compound  space group  system  lab value  theory  remark  result
CsBr (cesium bromide)  Fm-3m  lattice parameters set to CsCl values  -  DFT (PBEsol)  -  mean distance to the nearest neighbour 3.451 Å; mean distance from the Br site to its 6 nearest neighbours 3.451 Å
LiBa2V2Ge  Fddd  -  -  DFT (PBE)  -  formation energy 0.28 eV/atom
B2 TiFe  -  -  -  LAK  doubtful  density of states within about 0.2 eV of the Fermi level 0.174 states/eV per atom
RuNi3Si8  P4/mmm  -  -  SevenNet-l3i5 (machine-learned potential)  -  formation energy -0.40 eV/atom
full-Heusler TaFe2Al  Fm-3m  -  -  optB86b-vdW  -  formation energy -0.50 eV/atom
Cr4MnFeB4  P4/m  uniaxial ε_[001] = +1.5%, ε_⊥ = 0  -  DFT (PBEsol)  -  calculated band gap 0.00 eV
RbSnBr3 (rubidium tin bromide)  Pm-3m  +1% (111) biaxial strain  -  PET-MAD-S 1.6+D3(BJ) (machine-learned potential)  -  energy relative to the unstrained cell 0.497 meV/atom; mean in-plane stress, positive in tension 0.209 GPa
SrPbSbI  Pmm2  lattice parameters set to SrPbAsI values  -  PBE+D3(BJ)  -  electron effective mass 0.78 m_e
CsCdAs3O6  R3  -  -  DFT-LDA  doubtful  hole mass (harmonic mean over directions) 1.061 m_e
Hf3ZrMo8  R3m  -1.6% (0001) biaxial strain  -  DFT (PBEsol)  -  density of states within about 0.4 eV of the Fermi level 0.596 states/eV per atom; energy relative to the unstrained cell 8.891 meV/atom; mean in-plane stress, positive in tension -5.109 GPa
LuCu4Al8  I4/mmm  -0.5% biaxial strain in the (001) plane  -  r2SCAN meta-GGA  -  density of states within about 0.4 eV of the Fermi level 0.236 states/eV per atom; energy relative to the unstrained cell 0.709 meV/atom; mean in-plane stress, positive in tension -1.287 GPa
TaAl2  Fm-3m  lattice parameters set to MoAl2 values  -  DFT (PBE)  -  mean distance to the nearest neighbour 2.636 Å; mean distance from the Ta site to its 8 nearest neighbours 2.636 Å
Zn6SeS2Te3  P31m  -1.6% (0001) biaxial strain  -  DFT (PBEsol)  -  volume 23.4 Å³/atom
LuNbTe2  P-3m1  -  -  DFT (PBE)  -  density 8.985 g/cm³; mean distance to the nearest neighbour 2.893 Å; lattice constant a 3.755 Å; lattice constant c 7.916 Å; mean distance from the Lu site to its 12 nearest neighbours 3.390 Å
Sn3N4 (tin(IV) nitride)  I-43d  -  -  r2SCAN meta-GGA  -  volume 14.9 Å³/atom
Sr2TiHfO6  I4/m  -  -  MACE-MPA-0 (machine-learned potential)  -  lowest optical phonon at the zone centre (negative if imaginary) -39.72 cm⁻¹
Ga2Al4NSb5  P3m1  -  -  PET-OMAD-S (machine-learned potential)  -  lowest optical phonon at the zone centre (negative if imaginary) -127.5 cm⁻¹
Rb2CaH4  I4/mmm  -3% (110) biaxial strain  -  DFT (PBEsol)  -  lowest optical phonon at the zone centre (negative if imaginary) 55.76 cm⁻¹
NbVSe5  Pmn21  -  -  PET-OMAD-S (machine-learned potential)  doubtful: it relaxed to a cell whose proportions differ from the given one's by over 8%  shear modulus (Hill average) 8.93 GPa; Young's modulus (Hill average) 23.28 GPa; Poisson's ratio (Hill average) 0.303; longitudinal speed of sound in a polycrystal 2.505 km/s; transverse speed of sound in a polycrystal 1.331 km/s; elastic Debye temperature 150.7 K
MgCdCo4O6  P3m1  +2.25% equibiaxial strain in (0001), other strain components zero  -  DFT (PBE)  -  largest spin moment on one atom 2.559 μB; energy relative to the unstrained cell 9.614 meV/atom; mean in-plane stress, positive in tension 5.372 GPa
ZnGeN2 (zinc germanium nitride)  R3m  -  ZnGeN2 (Pna21): volume = 11.40 Å³/atom (diffraction)  SevenNet-l3i5 (machine-learned potential)  -  volume 11.9 Å³/atom
FePdPt2  Pmmm  +2.25% shear strain between [010] and [100]  -  DFT (PBEsol)  -  mean distance to the nearest neighbour 2.677 Å; shortest distance from Pt to its first shell of neighbours 2.677 Å; longest distance from Pt to its first shell of neighbours 2.738 Å
CuPt-ordered In2PAs  -  -  -  DFT (PBEsol)  without LO-TO splitting  highest zone-center phonon 300 cm-1
Y3NiAlS7  P6_3  +1% (0001) biaxial strain  -  DFT (PBE)  doubtful  lattice constant c 6.061 Å; shortest distance from Ni to its first shell of neighbours 2.432 Å; longest distance from Ni to its first shell of neighbours 2.453 Å; strain normal to the (0001) plane -0.975 %